According to DFT (r2SCAN), TiCuB (Cmcm) (remark: metallic, and in good metals electrons carry most of the heat) has a bulk over shear modulus of 1.39, a longitudinal sound speed of 7.78 km/s, a transverse sound speed of 4.71 km/s, a mean sound speed of 5.21 km/s, a Debye temperature of 701 K and a minimum lattice thermal conductivity of 2.0 W/(m K).
According to DFT (r2SCAN), Ba3(VO)2(PO4)4 (P-1) has a bulk over shear modulus of 1.71, a longitudinal sound speed of 5.09 km/s, a transverse sound speed of 2.92 km/s, a mean sound speed of 3.24 km/s, a Debye temperature of 399 K and a minimum lattice thermal conductivity of 1.0 W/(m K).
According to DFT (r2SCAN), BaLa2NbN4 (Cmcm) (remark: metallic, and in good metals electrons carry most of the heat) has a bulk over shear modulus of 2.52, a longitudinal sound speed of 5.03 km/s, a transverse sound speed of 2.56 km/s, a mean sound speed of 2.87 km/s, a Debye temperature of 322 K and a minimum lattice thermal conductivity of 0.80 W/(m K).
At the DFT (r2SCAN) level, LaNiC2 (Cc) (remark: metallic, and in good metals electrons carry most of the heat) shows a bulk over shear modulus of 1.93, a longitudinal sound speed of 5.99 km/s, a transverse sound speed of 3.32 km/s, a mean sound speed of 3.70 km/s, a Debye temperature of 459 K and a minimum lattice thermal conductivity of 1.2 W/(m K). As measured, LaNiC2 (orthorhombic Amm2) has a Debye temperature of 445 K (calorimetric, low-temperature specific heat).